DFT results

| Crystal | Symmetry | System | Functional | Remark | Result | measured |
|---|---|---|---|---|---|---|
| FeSi-type cobalt monosilicide | - | - | PET-MAD-S 1.6 (machine-learned potential) | - | volume 10.5 Å³ per atom | - |
| indium monoarsenide | - | biaxially strained by -2.4% in the (001) plane, cell otherwise fixed | DFT-PBEsol | without LO-TO splitting | highest zone-center phonon 227 cm⁻¹ | unstrained InAs (F-43m): highest zone-centre phonon = 217 cm⁻¹ (at room temperature, by Raman scattering) |
| orthorhombic cadmium selenite | No. 62 | +2.25% [010]/[100] shear strain | HSE06@PBE | - | calculated smallest direct gap 4.732 eV | - |
| tetragonal Sr<sub>2</sub>HfSnO<sub>6</sub> | No. 87 | - | DFT-PBEsol | doubtful: it includes the strain energy of another functional's geometry | formation energy -2.93 eV per atom | - |
| LiF | Fm-3m | +1% uniaxial strain along [001], other dimensions held | DFT-PBE | - | energy relative to the unstrained cell 0.048 meV/atom; uniaxial stress, positive in tension 1.071 GPa | - |
| hexagonal Hf<sub>5</sub>Ga<sub>3</sub> | No. 193 | +2.4% (0001) biaxial strain | LAK | - | density of states within about 0.4 eV of the Fermi level 0.637 states/eV per atom | - |
| tetragonal Ba<sub>3</sub>HfSn<sub>2</sub>O<sub>9</sub> | No. 123 | - | DFT-r2SCAN | - | electron effective mass 0.28 electron masses | - |
| cubic hafnium(III) nitride | No. 225 | lattice parameters set to InN values | optB88-vdW | - | calculated band gap 0.00 eV | unstrained HfN (Fm-3m): band gap = 0 eV (a metal, no gap) |
| tetragonal MgLaYO<sub>4</sub> | No. 107 | - | mBJ | - | calculated band gap 4.13 eV | - |
| CoNiGeSi | Pmn21 | -2.4% biaxial strain in the (001) plane | DFT-PBE | - | lattice constant a 3.170 Å; lattice constant b 5.195 Å; lattice constant c 6.022 Å; density 7.313 g/cm³; mean distance to the nearest neighbour 2.290 Å; strain normal to the (001) plane 2.454 % | - |
| cubic BaZrO3 | Pm-3m | +2% biaxial strain in the (111) plane | optB88-vdW | - | volume 15.6 Å³ per atom | unstrained BaZrO3 (Pm-3m): volume = 14.73 Å³/atom (diffraction) |
| Na2PdC2 | P-3m1 | -1.2% biaxial strain in the (0001) plane | WC | - | energy relative to the unstrained cell 1.222 meV/atom; mean in-plane stress, positive in tension -0.943 GPa | - |
| Fe3Co2Ni7 | P-4m2 | +1.2% biaxial strain in the (001) plane | DFT-PBEsol | - | strain normal to the (001) plane -1.417 % | - |
| Ni | Im-3m | - | rSCAN | - | density of states within about 0.2 eV of the Fermi level 1.137 states/eV per atom; mean Fermi velocity 3.747 10⁵ m/s; spin polarisation near the Fermi level -72.61 %; largest spin moment on one atom 0.617 μB; energy relative to the fcc structure 111.8 meV/atom | Ni (fcc, Fm-3m): ordered moment = 0.6 μB (for Ni, 0 K, neutron diffraction) |
| AlGaAs2 | Ima2 | - | DFT-PBEsol | - | density 4.486 g/cm³; mean distance to the nearest neighbour 2.455 Å; lattice constant a 8.022 Å; lattice constant b 8.021 Å; lattice constant c 11.35 Å | - |
| MnNbP2 | P-3m1 | at 4.5 GPa | DFT-PBE | - | volume 14.1 Å³ per atom | - |
| WMoS<sub>4</sub> | - | isolated sheet | DFT (LDA) | - | electron affinity 4.45 eV | - |
| monoclinic In<sub>2</sub>B<sub>2</sub>N<sub>3</sub>Sb | No. 8 | - | rev-vdW-DF2 | - | volume 16.0 Å³ per atom | - |
| hexagonal manganese monotelluride | No. 194 | at 6 GPa | DFT-HSE06 | - | magnetic moment 0.00 μB per atom | - |
| ScAlO3 | R32 | -2.4% uniaxial strain along [0001] | DFT-PBE | - | hole mass (harmonic mean over directions) 1.128 m_e; energy relative to the unstrained cell 4.925 meV/atom; uniaxial stress, positive in tension -6.147 GPa | - |
| orthorhombic Co<sub>3</sub>Ag<sub>3</sub>Sn<sub>2</sub> | No. 25 | -2% (100) biaxial strain | PET-OMat-S (machine-learned potential) | - | volume 16.0 Å³ per atom | - |
| tetragonal La<sub>2</sub>FeAlO<sub>6</sub> | No. 123 | - | DFT (LDA) | - | density of states at the Fermi level 0.232 states/eV per atom; spin polarisation near the Fermi level -57.34 %; largest spin moment on one atom 1.823 μB | - |
| trigonal elemental selenium | No. 154 | -2.4% (0001) biaxial strain | DFT (LDA) | - | calculated band gap 0.00 eV | unstrained Se (hexagonal selenium, P3121): band gap = 1.8 eV (quoted experimental value) |
| orthorhombic KAgPdBr<sub>4</sub> | No. 47 | - | DFT (LDA) | - | volume 26.7 Å³ per atom | - |
| trigonal MgCdZn<sub>2</sub>O<sub>4</sub> | No. 156 | -2% uniaxial deformation along [11-20] | DFT-PBE | - | mean transverse strain 0.663 % | - |
| WC-type NbN | P-6m2 | +0.5% biaxial strain in the (0001) plane | DFT-PBE | without LO-TO splitting | highest zone-center phonon 515 cm⁻¹ | - |
| trigonal InGa<sub>3</sub>N<sub>4</sub> | No. 156 | -1% uniaxial deformation along [0001] | DFT-PBEsol | - | volume 12.3 Å³ per atom | - |
| trigonal In<sub>2</sub>SeS | No. 164 | - | PBE+D2 | - | electron effective mass 0.10 electron masses | - |
| orthorhombic Li<sub>2</sub>GaAlO<sub>4</sub> | No. 20 | - | SevenNet-0+D3(BJ) (machine-learned potential) | - | volume 10.9 Å³ per atom | - |
| rhombohedral Ni<sub>3</sub>Cu<sub>3</sub>Sn<sub>2</sub> | No. 166 | - | DFT-PBEsol | - | density of states within about 0.2 eV of the Fermi level 0.456 states/eV per atom | - |
| NaCl-type zirconium monophosphide | - | - | LAK | - | density of states within about 0.2 eV of the Fermi level 0.457 states/eV per atom; mean Fermi velocity 8.144 10⁵ m/s | - |
| GeSi2C3 | P63mc | - | DFT-PBE | - | density 4.128 g/cm³; mean distance to the nearest neighbour 1.906 Å; lattice constant a 3.148 Å; lattice constant c 15.45 Å; mean distance from the Ge site to its 4 nearest neighbours 1.965 Å | - |